Formula	Space group	Case	experiment	Method	Remark	Result
n = 3 Ruddlesden–Popper Sr4Ti3O10	-	-1% biaxial strain in the (001) plane	unstrained Sr4Ti3O10 (I4/mmm): static permittivity 76.1 (ceramic, at 2.2 GHz)	r2SCAN	-	static dielectric constant κ 108.7
Cu2 Ti1	No. 227	-	-	PBEsol	-	electronic DOS in a window of about ±0.2 eV centered on the Fermi energy 1.219 states/eV per atom; spin polarisation in the vicinity of the Fermi level 40.71 %; Hill shear modulus 60.35 GPa; E_Hill 159.5 GPa; ħω_p (directional average) 3.550 eV; orientation-averaged ρλ product 11.94 10⁻¹⁶ Ω m²
Mg1 N1 S1 Sc1	No. 123	-	-	PBEsol+D3(BJ)-ATM	doubtful	average ε_∞ 9.508; zero-frequency electronic refractive index (directional average) 3.083
Mg2SiO4	P-3m1	+1% biaxial strain in the (0001) plane	unstrained Mg2SiO4 (forsterite, Pnma): optical gap 7.5 eV (single crystal, onset of absorption, possibly excitonic, band gap may be higher, optical transmission)	HSE06	-	theoretical smallest valence-to-conduction band gap at the same k-point 6.567 eV
In1 Sb2 Sn1	No. 65	on the lattice of AuSnSb2	-	PBEsol	-	lowest Γ-point phonon frequency excluding acoustic modes (imaginary reported as negative) 21.71 cm⁻¹
cubic BaTiO3	-	-	volume 12.86 Å³/atom (diffraction)	r2SCAN	-	atomic volume 12.7 Å³ per atom
F1 H2 Tl3	No. 71	at 1.5 GPa	-	MACE-MPA-0 (machine-learned potential)	-	lowest Γ-point phonon frequency excluding acoustic modes (imaginary reported as negative) -525.8 cm⁻¹
Al1 As3 Ga2	No. 20	-	-	PBEsol	-	lowest Γ-point phonon frequency excluding acoustic modes (imaginary reported as negative) 70.55 cm⁻¹
Ag2 Cu1 Rh1	No. 99	-	-	PBEsol	without LO-TO splitting	ω_max(Γ) 229 cm⁻¹
Al1 C1 N1 Si1	No. 156	+2.4% biaxial strain in the (0001) plane	-	HSE06	-	theoretical VBM–CBM gap 4.64 eV
Ag1 K2 Sb1	No. 63	-	-	HSE06	-	lattice parameter a 10.55 Å; cell parameter along the b axis 8.368 Å; unit-cell edge length c 6.332 Å; D_calc 3.658 g/cm^3; nearest-neighbor distance averaged over all atoms 3.153 Å; average nearest-neighbor distance around K (CN = 15) 3.929 Å
PtPd2Mg	P4/mmm	-	-	PBEsol	without LO-TO splitting	ω_max(Γ) 274 cm⁻¹
C1 N3 Nb2 W2	No. 25	-	-	r2SCAN	-	ΔH_f -0.61 eV/atom
Mn1 Ru1 Zn4	No. 123	-	-	PBEsol+SOC	-	electronic DOS in a window of about ±0.2 eV centered on the Fermi energy 0.623 states/eV per atom; largest atomic spin magnetic moment 2.634 μ_B; largest magnitude of the atomic orbital moment μ_L 0.013 μ_B
HfPt2Ag	P4/mmm	-	-	PET-OMat-S (machine-learned potential)	-	second-order elastic constant C44 65.82 GPa; Poisson's ratio (Hill) 0.345
MgGeP2	Pna21	-	-	r2SCAN	without LO-TO splitting	ω_max(Γ) 390 cm⁻¹
Li3 Nb1 S3 Te1	No. 160	-2% biaxial strain in the (0001) plane	-	HSE06	-	theoretical VBM–CBM gap 3.08 eV
ordered Ga0.8Al0.2P	No. 44	-	-	PBEsol	-	compression modulus 85 GPa
Nb5 S6 Ta1	No. 162	+2% biaxial strain in the (0001) plane	-	PBEsol	-	atomic volume 15.5 Å³ per atom
Fe1 O6 Rb2 Ru1	No. 160	-	-	PBEsol	-	atomic volume 14.3 Å³ per atom
As2 Ga2 In2 P1 Sb1	No. 3	-	-	TPSSh	-	atomic volume 26.5 Å³ per atom
Hf1 Na2 O6 Te1	No. 148	-	-	MS1	-	atomic volume 11.9 Å³ per atom
IrAl	P3m1	-	-	PBEsol	-	atomic volume 14.2 Å³ per atom
Cu3 Ir1	No. 47	-	-	HSE06	-	electronic DOS in a window of about ±0.2 eV centered on the Fermi energy 0.405 states/eV per atom; average electron speed at the Fermi level 7.068 10⁵ m/s; Hill shear modulus 48.26 GPa; E_Hill 132.4 GPa; Poisson's ratio (Hill) 0.372; longitudinal wave speed c_L in a polycrystal 4.345 km/s